{"formula": "Al1 Zn1", "sg": "Cm", "xc": "PET-OMAD-S (machine-learned potential)", "mean atomic volume [A^3/atom]": 15.3}
{"formula": "As2 B4 Ga1 P2 Sb1", "sg": "P1", "xc": "PET-OMAD-S (machine-learned potential)", "mean atomic volume [A^3/atom]": 14.9}
{"formula": "Ni2 Pt1 Si4", "sg": "R3̄m", "case": "P = 3 GPa", "xc": "OFR2", "mean atomic volume [A^3/atom]": 13.3}
{"formula": "In1 Se2 Y1", "sg": "Amm2", "xc": "SevenNet-0 (machine-learned potential)", "E_f [eV/atom]": -1.12}
{"formula": "D019 Fe₃Ga", "case": "uniaxially strained by +1.6% along [0001]", "xc": "HSE06", "calculated energy gap [eV]": 0.00}
{"formula": "As1 B5 P1 Sb3", "sg": "R3m", "case": "-1.5% (101̄0) biaxial strain", "xc": "PBEsol", "calculated minimum direct band gap [eV]": 0.910}
{"formula": "Al2 Ba1 O7 Sb2", "sg": "R32", "case": "uniaxially strained by -1.2% along [112̄0]", "xc": "PBEsol", "mean atomic volume [A^3/atom]": 17.0}
{"formula": "manganese mononitride", "sg": "P6̄2m", "xc": "HSE06", "remark": "doubtful", "E_f [eV/atom]": 0.15}
{"formula": "Ag1 K1 O2 S2 Zn3", "sg": "Cm", "xc": "HSE06", "average bond length from O to its 2 closest atoms [Å]": 1.988, "average bond length from S to its 2 closest atoms [Å]": 2.315}
{"formula": "ordered Zr₀.₅Ti₀.₅S₂", "sg": "P1̄", "xc": "HSE06", "calculated energy gap [eV]": 1.14}
{"formula": "lithium platinate", "sg": "C2/m", "case": "uniaxially strained by +0.75% along [100]", "xc": "PBEsol", "mean atomic volume [A^3/atom]": 9.3}
{"formula": "As1 Zr2", "sg": "I4/mmm", "case": "P = 4 GPa", "xc": "PBEsol", "lowest optical phonon frequency at Γ (imaginary shown as negative) [cm⁻¹]": 100.3}
{"formula": "Hf2TaWSi2", "sg": "P-4m2", "xc": "r2SCAN+SOC", "mean density of states in a window of roughly ±0.4 eV centred on E_F [states/eV per atom]": 0.358}
{"formula": "CdI2-type stannic selenide", "xc": "HSE06+D3", "mean atomic volume [A^3/atom]": 26.6, "lab value": "volume 25.73 Å³/atom (diffraction)"}
{"formula": "As1 Cd4 P2 Rb1", "sg": "R3̄m", "case": "+0.5% (0001) biaxial strain", "xc": "r²SCAN", "mean atomic volume [A^3/atom]": 26.2}
{"formula": "C1 Sb1 Ti2", "sg": "R3̄m", "xc": "MS1", "calculated energy gap [eV]": 0.00}